Calculations on C₂EuO₆Sr (space group Pm, monoclinic) with r²SCAN (remark: the magnetic order is undecided) yield a magnetic moment of 0.70 μB/atom.

Calculations on Cu₇GdLa (space group Cmc2₁, orthorhombic) with GGA-PBE yield a density of 8.38 g/cm³, an energy above competing phases of 41 meV/atom, a cohesive energy of 3.78 eV/atom and a states at Fermi level of 0.59 per eV per atom.

Calculations on AgEuFSe (space group P4/nmm, tetragonal) with r²SCAN yield a theoretical band gap of 0.00 eV. In the lab, it shows a band gap of 2.11 eV (powder, diffuse reflectance spectroscopy).

Calculations on Cs2CdI4 (space group Fd-3m) with r²SCAN+rVV10 yield a volume of 53.4 Å³/atom. In experiments on Cs2CdI4 (P21/m), the volume is 48.66 Å³/atom (295 K, diffraction).